ordered PdTe<sub>0.25</sub>S<sub>1.75</sub> [R3, no. 146] by DFT (PBE) => volume 19 Å³/atom
VYAs<sub>4</sub> [Pmn2<sub>1</sub>, no. 31], (100) face, 5.3 Å thick by DFT-LDA => surface energy σ 1.1 J/m^2
CuAuPtRu [Pmm2, no. 25] by DFT (PBE) (remark: doubtful) => magnetic moment 0.2 μ_B/atom
Ge<sub>5</sub>Si<sub>9</sub> [R3m, no. 160], neutral vacancy on the Si sublattice (site 5 of 9), supercell size: 42 atoms, chemical potential limit: Si-rich by PET-MAD-S 1.6 (machine-learned potential) => defect formation energy 3.3 eV
Pb4SnSe5 [I4/mmm], (100) surface, 8.6 Å film by DFT (PBEsol) => IP 4.5 eV
PdNiSi2 [Pmn21] by DFT (PBE) (remark: doubtful: it includes the strain energy of another functional's geometry) => E<sub>form</sub> -0.5 eV/atom
BiSbSeTe<sub>2</sub> [R3m, no. 160], freestanding sheet, 1L by PBE+D3(BJ) (remark: doubtful) => electron affinity (EA) 4.3 eV
4H-tin disulfide [P6<sub>3</sub>mc, no. 186], freestanding sheet, 3L by DFT-LDA (remark: doubtful) => electron affinity (EA) 5.6 eV [experiment: SnS2 (P-3m1): electron affinity 4.16 eV (single crystal, 300 K, slight surface contamination, possible band bending, XPS and IPES)]
ordered W<sub>0.5</sub>Mo<sub>0.5</sub> [Cmmm, no. 65] by DFT (PBE) (remark: doubtful: it includes the strain energy of another functional's geometry) => E<sub>form</sub> 0.0 eV/atom
alpha-silicon nitride [P31c, no. 159] by DFT (PBE) => E<sub>form</sub> -1.1 eV/atom [experiment: formation enthalpy -828.7 kJ/mol (powder, 298.15 K, fluorine combustion calorimetry)]
Ti<sub>2</sub>CSn MAX phase [P6<sub>3</sub>/mmc, no. 194], neutral Ti antisite on the Sn site, pure-element reservoirs, 32-atom supercell by LAK (remark: doubtful: it includes the strain energy of another functional's geometry) => defect formation energy 0.6 eV
SnCs<sub>2</sub>Se<sub>3</sub> [C2/m, no. 12], Sr replacing Cs (7-fold site), 8.33% Sr-doped by HSE06@PBE => calculated largest energy gap near the Fermi level 1.657 eV, calculated energy of the lowest unoccupied state relative to the highest occupied state 0.590 eV, total spin magnetic moment of the cell 1 μ_B, largest local spin magnetic moment μ<sub>spin</sub> 0.127 μ_B
SnCdTe<sub>3</sub> [R3m, no. 160] by MACE-MPA-0 (machine-learned potential) => volume 31 Å³/atom
zinc-blende gallium phosphide, (110) face, 7.8 Å thick by HSE06@PBE => electron affinity (EA) 3.9 eV [experiment: electron affinity 3.45 eV (single crystal, (110) face, cleaved surface, approximate preliminary value, photoemission)]
Sn2Si7Ge [Cm] by r2SCAN meta-GGA => D<sub>calc</sub> 3.662 g/cm³, mean NN distance 2.402 Å, a 13.34 Å, b-axis lattice constant 4.012 Å, c lattice constant 9.842 Å, lattice parameter β (conventional cell) 119.3 deg
ordered W<sub>0.5</sub>Mo<sub>0.5</sub>Se<sub>1.5</sub>Te<sub>0.5</sub> [P3m1, no. 156], neutral vacancy on the W sublattice (next to 6 Se), supercell size: 36 atoms by PBE+D3(BJ) (remark: doubtful) => total spin magnetic moment of the cell 0.307 μ_B, largest local spin magnetic moment μ<sub>spin</sub> 0.042 μ_B
NbTa<sub>2</sub>C<sub>3</sub> [P-3m1, no. 164] by DFT (PBE) => bulk elastic modulus 316 GPa
Al<sub>2</sub>BaSi<sub>2</sub> [Pnma, no. 62], (010) face, 8.5 Å thick by WC => IP 3.4 eV
Ta5NbN3 [Cm], O substituting for N (site 2 of 2), 1 in 9 by DFT (PBE) => substitution energy E<sub>sub</sub> -0.3 eV
Co4GeSi3 [R3], neutral Si-on-Ge antisite, 32-atom cell, from the pure elements by DFT-LDA (remark: doubtful: it includes the strain energy of another functional's geometry) => defect formation energy -0.8 eV
ordered GeSe<sub>0.75</sub>Te<sub>0.25</sub> [Cmc2<sub>1</sub>, no. 36], freestanding sheet, 1L by rev-vdW-DF2 => mean NN distance 2.577 Å, separation of the outermost nuclei along the surface normal 2.852 Å, a 8.065 Å, b-axis lattice constant 8.614 Å
Ca3GeS [Imma] by DFT (PBEsol) => D<sub>calc</sub> 2.712 g/cm³, mean NN distance 2.743 Å, a 7.226 Å, b-axis lattice constant 10.56 Å, c lattice constant 7.221 Å, average bond length from S to its 6 closest atoms 2.711 Å
CuSnO2 [P4mm], sheet, 2 layers by PBE+D3 (remark: doubtful) => density of states within about 0.2 eV of the Fermi energy 0.260 states/eV per atom
ZnSnO3 [C2/m], (001) surface, 18.0 Å film by DFT (PBE) => calculated smallest valence-to-conduction band gap at the same k-point 1.315 eV [experiment: bulk ZnSnO3 (R-3): optical gap 3.7 eV (at an unstated temperature, by optical absorption)]